Simulation summary

With GGA-PBEsol, we obtain for Nb3Co2Al3 (space group P-62m) an average volume per atom of 15.0 Å³/atom.
With GGA-PBEsol, we obtain for U2Co3Si (space group P63/mmc) an a-axis length of 5.037 Å, a cell length c of 7.436 Å, a calculated density of 13.84 g/cc, an avg. NN distance rNN of 2.461 Å, a shortest Co nearest-neighbour distance of 2.362 Å and a longest Co–neighbour distance in the first coordination sphere of 2.848 Å. As measured, U2Co3Si (P63/mmc) has a = 5.139, c = 7.585 Å (MgZn2 type).
With GGA-PBEsol, we obtain for Li3N (space group P6/mmm) a ΔHf of -0.43 eV per atom. When it is measured, the formation enthalpy is -165 kJ/mol, or -0.427 eV/atom (298 K, Kubaschewski thermochemical tables).
With PBEsol+DMFT, we obtain for face-centered cubic Ru a largest screened d-shell local moment in the paramagnetic phase of 0.123 μ_B, a maximum short-time (τ = 0) d-shell moment of 1.596 μ_B and a mass enhancement m*/m of 1.221.
Calculations on Nb4Co3Ni3Ti2 (space group Pm) with PET-OMat-S (machine-learned potential) (remark: without LO-TO splitting) yield a maximum zone-center phonon frequency (no LO-TO splitting) of 341 cm^-1.
Calculations on CsCuBr2 (space group P4/nmm) with PET-OMAD-S (machine-learned potential) yield a ΔHf of -1.10 eV per atom.
With DFT-LDA, we obtain for Sn2Te3 (space group R-3m) (+1.5% biaxial strain in the (0001) plane) an average volume per atom of 30.6 Å³/atom.
Calculations on Ni5ZnAl2 (space group Cmmm) with PET-OMat-S (machine-learned potential) yield a bulk modulus B0 of 170 GPa.
With rev-vdW-DF2+SOC, we obtain for K2ZnCoH6 (space group P-3m1) a total magnetic moment per atom of 0.06 μ_B/atom.
With r2SCAN meta-GGA, we obtain for InAl4As4Sb (space group R3m) a me* of 0.11 m_0.
With vdW-DF-C09, we obtain for Ir2Ni (space group Pnma) a density of states within about 0.4 eV of the Fermi energy of 1.379 states/eV per atom.
Calculations on Hf2VS2Se4 (space group P-3m1) (+0.8% uniaxial strain along [0001]) with HSE06+D3(BJ) yield an average volume per atom of 21.6 Å³/atom.
Calculations on C8H12N4 (space group P-1) (at 0.5 GPa) with rVV10 yield a calculated direct band gap of 2.991 eV.
With HSE06 hybrid DFT, we obtain for stillwellite-type SrBPO5 a calculated E_gap of 7.46 eV.
Calculations on LaCdIn5 (space group P4/mmm) with rev-vdW-DF2 (remark: doubtful: it includes the strain energy of another functional's geometry) yield a ΔHf of -0.24 eV per atom.
Calculations on TiNb3CN3 (space group P3m1) (-1.2% uniaxial strain along [11-20]) with r2SCAN meta-GGA yield a density of states within about 0.2 eV of the Fermi energy of 0.414 states/eV per atom, a strain energy per atom of 1.522 meV per atom and a uniaxial stress (tension positive) of -3.631 GPa.